{"formula": "HfMo2N3", "sg": "P-3m1", "xc": "AM05", "atomic volume [A^3/atom]": 10}
{"formula": "Sc4InB2N7", "sg": "Cm", "case": "-1% biaxial strain in the (001) plane", "xc": "DFT-PBE", "largest B–ligand distance in the first coordination shell [Å]": 1.420, "strain along the (001) plane normal [%]": 0.872}
{"formula": "PbCdS2O6", "sg": "Pm", "case": "+3% uniaxial strain along [001], other dimensions held", "xc": "DFT-PBEsol", "E_strained − E_unstrained [meV/atom]": 2.222, "σ_uniaxial (tensile > 0) [GPa]": 2.145}
{"formula": "CdZnSn4O10", "sg": "Amm2", "xc": "DFT-PBEsol", "remark": "doubtful", "directionally averaged hole effective mass (harmonic mean) [m₀]": 1.233}
{"formula": "InGaSe2", "sg": "R3m", "case": "+1.2% uniaxial strain along [11-20]", "xc": "PBE+D3(BJ)", "E_strained − E_unstrained [meV/atom]": 0.694, "σ_uniaxial (tensile > 0) [GPa]": 0.764}
{"formula": "ordered Hf0.5Ti0.5O2", "sg": "Pc", "case": "+1% uniaxial strain along [100]", "xc": "PBEsol0", "calculated band gap [eV]": 5.1, "measured": "Hf0.5Ti0.5O2 (orthorhombic, Pbcn): optical gap 3.42 eV (nanostructure, nanocrystalline sputtered film, allowed indirect transition, optical transmission)"}
{"formula": "Hf2ZrO6", "sg": "I4/mmm", "xc": "DFT-PBEsol", "effective mass of electrons [m₀]": 0.90}
{"formula": "ZB InAs", "case": "+1% biaxial strain in the (110) plane", "xc": "GFN1-xTB (tight binding)", "atomic volume [A^3/atom]": 28, "measured": "unstrained InAs (F-43m): volume 27.79 Å³/atom (diffraction)"}
{"formula": "ordered Si0.25Ge0.75C", "sg": "P-43m", "case": "+3% biaxial strain in the (111) plane, other dimensions held", "xc": "GFN1-xTB (tight binding)", "E_strained − E_unstrained [meV/atom]": 27.87, "average in-plane stress (σ_xx + σ_yy)/2 (tensile > 0) [GPa]": 11.51}
{"formula": "ordered W0.75Mo0.25O3", "sg": "Amm2", "xc": "DFT-PBEsol", "calculated min. direct gap [eV]": 0.337}
{"formula": "Hf2ZrSe6", "sg": "P-31m", "case": "at 6 GPa", "xc": "DFT (LDA)", "remark": "without LO-TO splitting", "highest phonon wavenumber at q = 0 (without LO–TO splitting) [cm⁻¹]": 260}
{"formula": "Mo3VS7Se", "sg": "Cm", "case": "at 4 GPa", "xc": "PBE+D3(BJ)", "calculated band gap [eV]": 0.0}